{"formula": "2H-CuAlO2", "sg": "P63/mmc", "xc": "DFT-PBEsol", "volume [Å³ per atom]": 9.9, "observed": "volume 9.99 Å³/atom (diffraction)"}
{"formula": "CaCuSi3", "sg": "I4mm", "xc": "PET-MAD-S 1.6 (machine-learned potential)", "shear modulus (Hill average) [GPa]": 37.88, "Young's modulus (Hill average) [GPa]": 99.21, "elastic constant C11 [GPa]": 113.7, "elastic constant C12 [GPa]": 73.92, "elastic constant C13 [GPa]": 62.33, "elastic constant C33 [GPa]": 161.1}
{"formula": "Hf3NbCN3", "sg": "I4mm", "xc": "DFT-r2SCAN", "energy of formation [eV per atom]": -1.58}
{"formula": "Ni4SiAs3", "sg": "P-6m2", "xc": "DFT-r2SCAN", "energy of formation [eV per atom]": -0.32}